Calculated properties

compound & space group & case & functional & result & experiment \\
\hline
BaLuBO6C & P21/m & - & DFT (PBE) & atomic volume 13.1 Å³/atom & - \\
Pd5FeLi4 & P4/mmm & - & r2SCAN meta-GGA & net spin moment 0.00 Bohr magnetons per atom & - \\
NiCaF5 & C2/c & - & r2SCAN+U & ρ_calc 3.37 g cm⁻³ & - \\
thiospinel Ni2CoS4 & Fd-3m & - & r2SCAN meta-GGA & formation enthalpy -0.49 eV/atom & - \\
ordered In0.75Ga0.25S & P-6m2 & - & r2SCAN meta-GGA & atomic volume 26.2 Å³/atom & - \\
Ca5SbAs2 & I4/mcm & - & DFT (PBE) & ρ_calc 3.46 g cm⁻³; decomposition energy ΔEd (compound minus competing phases) -9 meV/atom; cohesive energy of the solid 3.36 eV/atom & - \\
chalcopyrite MgSiAs2 & I-42d & - & an optimally tuned hybrid (PBE-based, with a spin-orbit correction) & calculated direct–fundamental bandgap difference (optimally tuned hybrid functional) 0.00 eV & - \\
LaPbTlSe6 & I4cm & - & HSE06 hybrid DFT & calculated min. direct gap 1.63 eV & - \\
CaNi2Ge2 & I4/mmm & - & r2SCAN+rVV10 & formation enthalpy -0.57 eV/atom & - \\
Th2N2Te & I4/mmm & - & r2SCAN+rVV10 & atomic volume 21.9 Å³/atom & volume = 21.81 Å³/atom (diffraction) \\
NiCuRb2F6 & C2 & - & PBE, unrelaxed & average altermagnetic spin-splitting energy at the PBE level 0.027 eV; max. AM spin splitting (DFT-PBE) 0.17 eV; highest magnetic moment on any atomic site at the PBE level 1.51 Bohr magnetons & - \\
Ni20Ta3B6 & Fm-3m & - & r2SCAN meta-GGA & ρ_calc 10.24 g cm⁻³; decomposition energy ΔEd (compound minus competing phases) -22 meV/atom; cohesive energy of the solid 5.69 eV/atom; electronic DOS g(EF) 0.63 per eV per atom & - \\
Tl7Cs2F9 & R3 & - & r2SCAN meta-GGA & formation enthalpy -2.06 eV/atom & - \\
AgLuTe2 & P3m1 & - & DD-r2SCANH with spin-orbit coupling & calculated band gap 1.64 eV & - \\
Fe4BaSb12 & Im-3 & - & r2SCAN meta-GGA & net spin moment 0.00 Bohr magnetons per atom & - \\
NbTiCl6 & Fdd2 & - & DFT (PBE) & highest magnetic moment on any atom 1.08 Bohr magnetons; μ0M 0.18 T; lowest energy among non-FM spin configurations, referenced to FM 36 meV per magnetic atom & - \\
potassium yttrium double sulfate (KY(SO4)2) & C2 & - & r2SCAN meta-GGA & static dielectric constant 6.6 & - \\
MnFe3As4 & P21/m & - & r2SCAN meta-GGA & ρ_calc 7.37 g cm⁻³; decomposition energy ΔEd (compound minus competing phases) 41 meV/atom; cohesive energy of the solid 3.74 eV/atom; electronic DOS g(EF) 0.43 per eV per atom & - \\
silver(I) sulfide (Ag2S) & Fd-3m & - & r2SCAN+rVV10 & atomic volume 18.3 Å³/atom & Ag2S (P21/c): volume = 18.93 Å³/atom (diffraction) \\
RhCo3Fe4 & R-3m & - & r2SCAN meta-GGA & formation enthalpy -0.20 eV/atom & - \\
InCsBr2 & Cmcm & - & r2SCAN meta-GGA & ρ_calc 4.40 g cm⁻³; decomposition energy ΔEd (compound minus competing phases) 41 meV/atom; cohesive energy of the solid 2.81 eV/atom & - \\
Mg2Hf7Os3Rh6 & P-3m1 & - & DFT (PBE) & ρ_calc 13.54 g cm⁻³; decomposition energy ΔEd (compound minus competing phases) 13 meV/atom; cohesive energy of the solid 6.74 eV/atom; electronic DOS g(EF) 0.60 per eV per atom & - \\
CaZnGe & P63/mmc & - & DFT (PBE) & ρ_calc 4.46 g cm⁻³; decomposition energy ΔEd (compound minus competing phases) -67 meV/atom; cohesive energy of the solid 2.78 eV/atom; electronic DOS g(EF) 0.13 per eV per atom & - \\
RuMnLiBr6 & P312 & element: Ru & r2SCAN+U+V & average linear-response Hubbard U (r2SCAN) 4.27 eV; mean linear-response V (metal–ligand, r2SCAN) 0.21 eV & - \\